Computed values

In experiments on Y2Mo4O15 (P21/c), the volume is 15.79 Å³/atom (293 K, diffraction). At the SCAN level, monoclinic Y2Mo4O15 (P21/c) shows a cell volume per atom of 16 A^3/atom.
Experiment gives CsB3O5 (P212121) a volume of 13.35 Å³/atom (diffraction). At the r²SCAN+D3 level, orthorhombic cesium triborate (P212121) shows a cell volume per atom of 13 A^3/atom.